## CGe4Si2Sn3 (100) surface [No. 44], 4.0-Å-thick slab
r2SCAN meta-GGA results
ionization energy: 4.81 eV

## ordered HgSe0.5Te0.5 (11-20) surface [No. 156], 9.1-Å-thick slab
HSE06 hybrid DFT results
ionization energy: 5.79 eV

## ordered Mg0.75Zn0.25O (110) surface [No. 123], 10.7-Å-thick slab
DFT (PBE) results
ionization energy: 4.86 eV

## LiAuF6 [R-3], (10-10) surface, 4.3 Å film
HSE06@PBE results
ionization energy: 9.39 eV

## OSeTh (100) surface [No. 129], 10.0-Å-thick slab
DFT-LDA results
ionization energy: 4.57 eV

## SSeW, neutral vacancy on the sulfur sublattice in a sheet, supercell of 36 atoms
HSE06 hybrid DFT results
remark: doubtful
ionization energy: 5.42 eV

## ordered Ga0.5Al0.5P (010) surface [No. 26], 20.2-Å-thick slab
PBE+SOC results
ionization energy: 5.46 eV

## Sb2Se3 [Pnma], sheet, 2 layers
PBE+D3(BJ) results
ionization energy: 4.97 eV
measured: Sb2Se3 (orthorhombic, Pbnm setting, Pnma): ionisation energy = 5.13 eV ((100) face, XPS valence band edge and secondary electron cut-off)

## 4H-CSi (10-10) surface, 8.0 Å layer with hydrogen surface passivation
DFT (PBEsol) results
ionization energy: 5.01 eV

## In2SeS [R3m], sheet, 2 layers
DFT-LDA results
ionization energy: 5.90 eV

## Ag4O4W (001) surface [No. 139], 4.8-Å-thick slab
DFT (PBE) results
ionization energy: 5.24 eV

## ordered Sb2Se0.5Te2.5 (010) surface [No. 12], 4.2-Å-thick slab
HSE06 hybrid DFT results
ionization energy: 5.30 eV

## Cs2ZrF6 [P-3m1], (10-10) surface, 21.4 Å film
DFT-LDA results
ionization energy: 7.64 eV

## ordered Cd0.5Zn0.5O (11-20) surface [No. 160], 10.1-Å-thick slab
PBE+D3(BJ) results
ionization energy: 5.53 eV

## CdCl2 [No. 115], atomically thin sheet, 4 monolayers
PBE+D3(BJ) results
ionization energy: 7.81 eV

## rock-salt PbSe [Fm-3m], (110) surface, 19.8 Å film
DFT (PBEsol) results
ionization energy: 4.46 eV